Computed values

formula	symmetry	case	experiment	method	result
CsRb₃TeSe	#24	-	-	DFT-PBEsol	computed Eg 1.74 eV
La₃Tl₃S₃TeSe₂	#8	-	-	DFT-PBEsol	min. optical phonon freq. at Γ (imag. as negative) 32.68 cm⁻¹; average high-frequency dielectric constant 8.072; mean long-wavelength refractive index 2.841
ferroelectric LiTaO3	R3c	+3% uniaxial strain along [0001]	unstrained LiTaO3 (R3c): volume 10.57 Å³/atom (293 K, diffraction)	MS1	atomic volume 10.7 Å3/atom
Fe₃PbSb₂	#187	-	-	DFT-PBEsol	min. optical phonon freq. at Γ (imag. as negative) 70.30 cm⁻¹